Calculated properties

DFT (r2SCAN) gives Y2O2Te in I4/mmm (+2% biaxial strain in the (001) plane, other dimensions held) a conduction-band effective mass of 1.50 m_0.
rSCAN predicts that InGaAl2O6 in R3 (at 2.5 GPa) has a conduction-band effective mass of 0.33 m_0.
DFT-PBEsol predicts that GaAl2BP4 in Pmm2 has a conduction-band effective mass of 0.42 m_0.
DFT (r2SCAN) predicts that SnTi3S8 in P-4 (on the lattice of SnTi3Se8) (remark: doubtful) has a conduction-band effective mass of 2.16 m_0.
As measured, unstrained ZnS (F-43m) has an electron mass of 0.2 m_e (infrared cyclotron resonance in pulsed fields). DFT-PBE gives 6H-ZnS (-3% biaxial strain in the (0001) plane) a conduction-band effective mass of 0.18 m_0.
r2SCAN+rVV10 predicts that BN in Fmm2 (-2% uniaxial strain along [010]) has a conduction-band effective mass of 0.45 m_0.
DFT-PBEsol predicts that SnGe2SiO8 in Pm (-3% uniaxial strain along [010]) has a conduction-band effective mass of 0.28 m_0.
DFT (r2SCAN) predicts that HfTiO4 in Pmc21 has a conduction-band effective mass of 1.62 m_0.
DFT-PBE gives ZrSiC2 in P3m1 a conduction-band effective mass of 0.51 m_0.
MS2 predicts that BaPbSn2O6 in P4/mmm has a conduction-band effective mass of 0.25 m_0.
DFT (LDA) predicts that Ga2PAs in Pm (+2.4% biaxial strain in the (010) plane) has a conduction-band effective mass of 0.05 m_0.
DFT-PBE predicts that La2YAlO6 in P3m1 has a conduction-band effective mass of 0.62 m_0.
r2SCAN+D3(BJ) predicts that HgZnSe2 in P3m1 has a conduction-band effective mass of 0.05 m_0.
DFT (LDA) predicts that WMoS2Se2 in P3m1 (+0.5% biaxial strain in the (0001) plane) has a conduction-band effective mass of 0.52 m_0.
DFT-PBEsol gives Ge5SiN8 in Pm (-1% uniaxial strain along [010]) a conduction-band effective mass of 0.29 m_0.
DFT-PBEsol gives Ca2SiO4 in P21/c (-1.5% uniaxial strain along [100]) a conduction-band effective mass of 0.47 m_0.
GLLB-SC predicts that PbSi5N8 in F-43m has a conduction-band effective mass of 0.24 m_0.
TPSS gives Ta3VO10 in Pm (remark: doubtful) a conduction-band effective mass of 1.50 m_0.
DFT (r2SCAN) predicts that LaNbO4 in P-4m2 (on the lattice of YNbO4) has a conduction-band effective mass of 0.80 m_0.
PBE+D3 gives KAu3S2 in C2/m (-0.75% biaxial strain in the (001) plane) a conduction-band effective mass of 0.39 m_0.
rSCAN gives LaLuAl2O6 in R32 (-2.4% biaxial strain in the (0001) plane) a conduction-band effective mass of 1.26 m_0.
DFT-PBE predicts that Pb4Hg4S7Se in Cm (remark: doubtful) has a conduction-band effective mass of 0.35 m_0.
DFT-PBEsol predicts that K5CuSe3 in P-62m has a conduction-band effective mass of 0.24 m_0.
DFT (r2SCAN) gives ZrSnGe4Si2O16 in Cm a conduction-band effective mass of 0.35 m_0.
PW91 gives HfSnO4 in Cmmm a conduction-band effective mass of 0.33 m_0.
DFT-PBEsol predicts that Cs2TaNbO6 in Fm-3m has a conduction-band effective mass of 0.39 m_0.
DFT (r2SCAN) gives RbOH in Cmcm a conduction-band effective mass of 0.45 m_0.
Experimentally, unstrained SiC (α, wurtzite, P63mc) has an electron mass of 0.6 m_e. GFN1-xTB (tight binding) predicts that 21R-SiC in R3m (+4.5% shear strain between [0001] and [1-100]) (remark: doubtful) has a conduction-band effective mass of 0.61 m_0.
MS2 predicts that cubic CsCdCl3 in Pm-3m has a conduction-band effective mass of 0.26 m_0.
DFT-PBE predicts that Hf2SnGeO8 in Cmmm (+1% biaxial strain in the (001) plane, other dimensions held) has a conduction-band effective mass of 0.32 m_0.
DFT (r2SCAN) gives alpha-cristobalite-like CO2 a conduction-band effective mass of 0.92 m_0.
DFT-PBEsol gives MgZr2O5 in Cmcm (+1.5% biaxial strain in the (001) plane, other dimensions held) a conduction-band effective mass of 1.63 m_0.